Calculated properties

SiGe in I-4m2, +3% uniaxial strain along [110]; MACE-MPA-0 (machine-learned potential) (remark: without LO-TO splitting); highest phonon wavenumber at q = 0 (without LO–TO splitting) 410 1/cm; vs lab value: Si0.5Ge0.5 (diamond-type random alloy, Fd-3m): highest zone-centre phonon = 490 cm⁻¹ (film, 300 K, Raman scattering)
Ag2HN in R3m, #160; DFT-PBE (remark: without LO-TO splitting); highest phonon wavenumber at q = 0 (without LO–TO splitting) 3122 1/cm